Computed values

* FeTaO4 (space group Pbcn): r2SCAN+U volume 11 Å³ per atom
* F8 Np2 Tl1 (space group C2/m): r2SCAN+U volume 16 Å³ per atom
* K3 S4 Ta1 (space group Pnma): r2SCAN+rVV10 volume 29 Å³ per atom [experiment: volume = 29.71 Å³/atom (293 K, diffraction)]
* Cu1 Hf1 P1 Si1 (space group P4/nmm): r2SCAN volume 15 Å³ per atom
* C₁₆H₂₄Mn₃N₂₂O₁₀ (space group P1̄): r2SCAN+rVV10 volume 10 Å³ per atom
* Cu5ZnIn2 (space group P4/mmm): r2SCAN volume 14 Å³ per atom
* La2 Mg1 Zn2 (space group P4/mbm): r2SCAN volume 27 Å³ per atom
* Ba1 Pt1 Sn1 Zn2 (space group I4mm): r2SCAN volume 23 Å³ per atom
* Cr1 Pd2 Si3 (space group Pmc2₁): r2SCAN volume 14 Å³ per atom
* Br8 In1 Pu2 Rb1 (space group P2/m): r2SCAN+rVV10 volume 38 Å³ per atom
* Ni3 P3 Zr2 (space group Pnma): r2SCAN volume 14 Å³ per atom
* Au1 Cu4 Ge3 Sr2 (space group P4̄m2): r2SCAN volume 19 Å³ per atom
* Co1 Ge3 Y1 (space group I4mm): r2SCAN volume 17 Å³ per atom
* Pt1 Ru5 Sc6 (space group Cmmm): r2SCAN volume 16 Å³ per atom
* Au2 Ba2 Mg1 (space group Ibam): r2SCAN volume 34 Å³ per atom
* Ag1 Al5 La1 Ni1 (space group Imm2): r2SCAN volume 18 Å³ per atom
* Ga2 Ge1 Mn1 Sr1 (space group P4/mmm): r2SCAN volume 21 Å³ per atom
* C36 TiCo2 (space group P63/mmc): r2SCAN volume 12 Å³ per atom [experiment: TiCo2 (Fd-3m): volume = 12.55 Å³/atom (diffraction)]
* Tl4AtCl3 (space group Cmmm): r2SCAN+rVV10 volume 35 Å³ per atom
* Al3 Cu2 Ni1 Sc2 Zr1 (space group Amm2): r2SCAN volume 16 Å³ per atom
* LiTlZn2Br6 (space group C2/c): r2SCAN+rVV10 volume 30 Å³ per atom
* Co3 Gd1 P2 (space group Pmmn): r2SCAN volume 13 Å³ per atom
* Tl4CeU3S12 (space group Im-3m): r2SCAN+rVV10 volume 28 Å³ per atom
* EuCl₃·6H₂O (space group P2/c): r2SCAN+rVV10 volume 11 Å³ per atom [experiment: volume = 11.35 Å³/atom (diffraction)]
* Cl8 S9 Ta4 (space group I4mm): r2SCAN+rVV10 volume 25 Å³ per atom
* Cd1 Cl1 F1 (space group R3̄m): r2SCAN+rVV10 volume 19 Å³ per atom
* Ag1 Na5 P2 (space group P6₃/mmc): r2SCAN volume 23 Å³ per atom
* Ca2 O6 Ti1 V1 (space group C2/m): r2SCAN+U volume 11 Å³ per atom
* Sr3In8Ga3 (space group Immm): r2SCAN volume 27 Å³ per atom
* Sb2 Sc5 Sn2 (space group Cmce): r2SCAN volume 24 Å³ per atom
* Nb2VW (space group Fm-3m): r2SCAN volume 17 Å³ per atom
* indium phosphite (space group P6₃/m): r2SCAN volume 14 Å³ per atom [experiment: volume = 13.34 Å³/atom (293 K, diffraction)]